the Hubbard-I limit (on PBEsol, with multiplets scaled to measurement) predicts that EuGaO3 (space group Pnma) has a charge transfer energy ΔCT from the occupied bands to the 4f shell of 3.1 eV and a valency of the lanthanide ion within Hubbard-I of 3.
r2SCAN predicts that AgAsTeO6 (space group P312, trigonal) has a magnetic moment of 0.0 μ_B/atom.
r2SCAN gives Li2Co(SO4)F2 (space group P-1, triclinic) a ΔEf of -2.1 eV atom⁻¹.
PBE predicts that Cs2NaFeCl6 double perovskite has a crystal density of 3.17 g/cc, a decomposition energy (negative if stable) of 30 meV atom⁻¹ and an atomisation energy per atom of 3.14 eV atom⁻¹.
the learned potential PET-MAD, at its own relaxed structure and not DFT's gives TcO3H4Cl2 (space group I222, orthorhombic) a volume V after geometry optimisation with a machine-learned force field of 12.58 Å^3/atom, a ML-potential energy of formation for structures optimised with the same potential of -1.086 eV atom⁻¹ and a MLIP energy above competing phases (MLIP-relaxed structures) of 9 meV atom⁻¹.
r2SCAN predicts that Pd3Cd (space group I4/mmm, tetragonal) (NM calculation) has a crystal density of 11.29 g/cc, an atomisation energy per atom of 3.64 eV atom⁻¹ and a density of states at the Fermi energy of 0.542 per eV per atom.
GW (G0W0 from r2SCAN) gives K2PdI6 (space group I4/m, tetragonal) (start: r²SCAN) a calculated bandgap of 1.2 eV.
HSE06 gives CsBF4 (space group I-42m, tetragonal) a calculated bandgap of 9.6 eV.